Computed values

compound  space group  case  measured  theory  result
Cr4RbF13  I-4  -  -  PBE+U  largest spin moment on one atom 2.920 μB
V2Li4Na2O7  C2  -  -  r2SCAN  largest spin moment on one atom 0.970 μB
GaGdO3  R3c  -  -  r2SCAN  largest spin moment on one atom 6.858 μB
Cr2Te3  R-3  +2.4% [0001] uniaxial strain  Cr2Te3 (P-31c): ordered moment = 2.78 μB (for Cr, the largest of three Cr sites, by neutron scattering, on a single crystal)  PBEsol  largest spin moment on one atom 2.782 μB; energy relative to the unstrained cell 1.774 meV/atom; uniaxial stress, positive in tension 1.033 GPa